1. O₆SnSr₂Zr (P4/mmm, no. 123): PW91 theoretical min. direct gap 2.371 eV
2. AlN₃Zr₄ (P6₃/mmc, no. 194): GGA-PBEsol D_calc 6.465 g/cc, nearest-neighbor distance averaged over all atoms 2.346 Å, cell parameter a 3.217 Å, cell length c 24.88 Å, mean radius of the first coordination shell around the zirconium site 2.267 Å
3. LuO₆ScY₂ (P3m1, no. 156), -0.75% biaxial strain in the (0001) plane: SevenNet-0 (machine-learned potential) energy relative to the unstrained structure 1.230 meV/atom, mean in-plane stress σ∥ (positive = tensile) -2.064 GPa
4. HfTi3O8 (C2/m), +1.5% uniaxial strain along [001]: GGA-PBE cell parameter a 9.297 Å, b 6.067 Å, cell length c 4.778 Å, D_calc 5.546 g/cc, nearest-neighbor distance averaged over all atoms 1.974 Å, shortest bond length from Ti to its first coordination sphere 1.951 Å
5. BaHoMn₂O₆ (Cmmm, no. 65): PBE+U enthalpy of formation -2.71 eV atom⁻¹
6. LaMgO₄Sc (I4mm, no. 107): r²SCAN enthalpy of formation -3.30 eV atom⁻¹
7. L12 PtNi3 (Pm-3m), at 6 GPa: PET-OMat-S (machine-learned potential) (remark: without LO-TO splitting) highest optical phonon frequency at Γ 271 cm^-1
8. Cu₅In₃O₄ (C2, no. 5), +1% biaxial strain in the (001) plane: r²SCAN cell parameter a 6.193 Å, b 7.423 Å, cell length c 8.747 Å, D_calc 6.040 g/cc, nearest-neighbor distance averaged over all atoms 1.950 Å, shortest bond length from O to its first coordination sphere 1.815 Å
9. MgO₄Ti₂ (I4/mmm, no. 139): GGA-PBE theoretical band gap Eg 0.00 eV
10. BaO₆SrZr₂ (Fm3̄m, no. 225): HSE06@PBE theoretical min. direct gap 5.159 eV
11. trigonal Te (P3221): PBE+D3 volume per atom 33.4 Å^3/atom; vs experimental value: volume = 33.99 Å³/atom (diffraction)
12. N₃Sc₂Y (P3̄m1, no. 164): r²SCAN harmonic mean of the directional hole effective masses 0.359 m_0
13. InGaAl2O6 (R3), +1.5% uniaxial strain along [11-20]: GGA-PBEsol electron effective mass 0.30 m_0
14. cubic Rb₃Sb: PBE+D3(BJ) harmonic mean of the directional hole effective masses 0.844 m_0
15. B32 lithium aluminide: WC DOS near EF (about ±0.2 eV) 0.181 states/eV per atom, average band velocity magnitude at EF 5.592 10⁵ m/s
16. ZB indium(III) arsenide: r2SCAN+D4 volume per atom 28.2 Å^3/atom; vs experimental value: volume = 27.79 Å³/atom (diffraction)
17. Rb3NbO8 (I-42m): HSE06@PBE theoretical band gap Eg 5.10 eV
18. ReS₂Te₂W (P6̄m2, no. 187), on the lattice of VReS2Te2: PBE+D3(BJ) nearest-neighbor distance averaged over all atoms 2.555 Å, average distance from the W site to its 6 nearest neighbors 2.421 Å
19. Al₂CoRu (Fm3̄m, no. 225): GGA-PBEsol D_calc 7.192 g/cc, nearest-neighbor distance averaged over all atoms 2.522 Å, cell parameter a 5.825 Å, average distance from the Ru site to its 8 nearest neighbors 2.522 Å
20. BNbSiZr (R3m, no. 160), on the lattice of ZrNbCSi: GGA-PBE DOS near EF (about ±0.2 eV) 0.373 states/eV per atom, average band velocity magnitude at EF 4.247 10⁵ m/s
21. Al₂AsB₂N₃ (Pmm2, no. 25): GGA-PBEsol (remark: doubtful) harmonic mean of the directional hole effective masses 0.396 m_0
22. SeTeZn₂ (P3m1, no. 156): HSE06@PBE theoretical min. direct gap 1.326 eV; vs experimental value: ZnSe0.5Te0.5 (alloy, F-43m): band gap = 2.3 eV
23. AlGaInP₃ (Imm2, no. 44): GW (G₀W₀@PBE) theoretical band gap Eg 2.11 eV
24. PtNiGe2 (Pmn21), -2% uniaxial strain along [010]: GGA-PBEsol volume per atom 14.7 Å^3/atom